crystal & space group & observed & theory & atomic volume [Å³ per atom] \\
\hline
Mg3NF3 & Pmmm & Mg3NF3 (Pm-3m): volume 10.71 Å³/atom (diffraction) & HSE06 hybrid DFT & 11 \\
BeCdSn2P4 & I-4 & - & r2SCANh & 22 \\
Ni2Fe3Nb(PO4)6 & R3 & - & r2SCAN+U & 12 \\
ScRhSi & Pnma & - & r2SCAN meta-GGA & 16 \\